DFT results

We ran DFT-PBEsol on orthorhombic Nb2O5 (space group Pmm2) and found that its lattice constant a is 3.808 Å, its unit-cell parameter b is 7.314 Å, its c-axis lattice parameter is 6.184 Å, its theoretical density is 5.125 g/cm^3, its mean nearest-neighbour (NN) spacing is 1.917 Å and its minimum nearest-neighbour distance for Nb is 1.882 Å. When Nb2O5 (phase not stated) is measured, the density is 4.55 g/cm³. We ran DFT-PBE on ferroelectric LiTaO3 and found that its lattice constant a is 5.192 Å, its c-axis lattice parameter is 13.92 Å, its theoretical density is 7.232 g/cm^3 and its mean nearest-neighbour (NN) spacing is 1.952 Å. In the lab, LiTaO3 (R3c) shows a = 5.154, c = 13.784 Å (298 K, melt Ta/Li ratio 1.000) and a density of 7.45 g/cm³ (trigonal, single crystal, 298 K). When rhombohedral KO3Br (space group R3m) (-2% isotropic strain within the (0001) plane) is calculated with DFT-PBE, the lattice constant a is 5.928 Å, the c-axis lattice parameter is 8.984 Å, the theoretical density is 3.043 g/cm^3, the mean nearest-neighbour (NN) spacing is 1.926 Å, the shortest Br–neighbor distance in the first coordination shell is 1.691 Å and the longest center-to-vertex distance in the Br coordination polyhedron is 1.691 Å. As measured, unstrained KO3Br (G0_7 type, R3m) has a = 6.02, c = 8.16 Å. As measured, unstrained KO3Br (R3m) has a density of 3.27 g/cm³. When trigonal MoSSe (space group P3m1) (-1.5% isotropic strain within the (0001) plane) is calculated with PBE+D3(BJ), the lattice constant a is 3.161 Å, the c-axis lattice parameter is 24.93 Å, the theoretical density is 6.372 g/cm^3, the mean nearest-neighbour (NN) spacing is 2.444 Å, the shortest Se–neighbor distance in the first coordination shell is 2.506 Å and the longest center-to-vertex distance in the Se coordination polyhedron is 2.513 Å. Experiment gives MoSSe (P3m1) a = 3.25 Å (film, 1 layer, 13 K, STM height profile). We ran DFT-PBEsol on Co3PtPd8Ni4 (space group R3m) and found that its lattice constant a is 2.660 Å, its c-axis lattice parameter is 101.9 Å, its theoretical density is 11.64 g/cm^3, its mean nearest-neighbour (NN) spacing is 2.549 Å, its shortest Pd–neighbor distance in the first coordination shell is 2.565 Å and its longest center-to-vertex distance in the Pd coordination polyhedron is 2.800 Å. When NbRuCoAl (space group P4mm) (-2.4% biaxial strain in the (001) plane) is calculated with DFT-PBEsol, the lattice constant a is 2.986 Å, the c-axis lattice parameter is 5.975 Å, the theoretical density is 8.722 g/cm^3, the mean nearest-neighbour (NN) spacing is 2.555 Å, the shortest Co–neighbor distance in the first coordination shell is 2.526 Å and the out-of-plane strain normal to (001) is 2.846 %. We ran DFT (r2SCAN) on tetragonal NaBiSn2O6 (space group P4mm) and found that its lattice constant a is 5.754 Å, its c-axis lattice parameter is 4.078 Å, its theoretical density is 6.955 g/cm^3, its mean nearest-neighbour (NN) spacing is 2.106 Å, its shortest Na–neighbor distance in the first coordination shell is 2.602 Å and its longest center-to-vertex distance in the Na coordination polyhedron is 2.905 Å. When monoclinic SnGe2SiO8 (space group C2) (+1.5% isotropic strain within the (100) plane) is calculated with DFT-PBEsol, the lattice constant a is 6.996 Å, the unit-cell parameter b is 7.118 Å, the c-axis lattice parameter is 7.531 Å, the theoretical density is 3.720 g/cm^3, the mean nearest-neighbour (NN) spacing is 1.719 Å and the shortest Ge–neighbor distance in the first coordination shell is 1.744 Å. We ran DFT-PBE on tetragonal YInN2 (space group P4/nmm) (uniaxial strain ∥ [110]: -0.8%) and found that its lattice constant a is 3.432 Å, its c-axis lattice parameter is 9.445 Å, its theoretical density is 6.920 g/cm^3, its mean nearest-neighbour (NN) spacing is 2.315 Å, its shortest In–neighbor distance in the first coordination shell is 2.253 Å and its longest center-to-vertex distance in the In coordination polyhedron is 2.438 Å. We ran DFT (r2SCAN) on orthorhombic Ti8CN7 (space group Cmmm) (+1% isotropic strain within the (001) plane) and found that its lattice constant a is 6.070 Å, its unit-cell parameter b is 12.15 Å, its c-axis lattice parameter is 4.232 Å, its theoretical density is 5.246 g/cm^3, its mean nearest-neighbour (NN) spacing is 2.116 Å and its shortest C–neighbor distance in the first coordination shell is 2.116 Å. We ran PBE+U on rhombohedral MgMn3O7 (space group R-3) and found that its lattice constant a is 7.663 Å and its c-axis lattice parameter is 14.75 Å. When marcasite-type RuAs2 (space group Pnnm) is calculated with DFT-PBEsol, the lattice constant a is 5.431 Å, the unit-cell parameter b is 6.171 Å, the c-axis lattice parameter is 2.967 Å, the theoretical density is 8.380 g/cm^3, the mean nearest-neighbour (NN) spacing is 2.435 Å and the shortest Ru–neighbor distance in the first coordination shell is 2.435 Å. Experimentally, it has a = 5.41, b = 6.17 Å (on the paper's own axes) and a density of 8.25 g/cm³ (marcasite, from X-ray cell).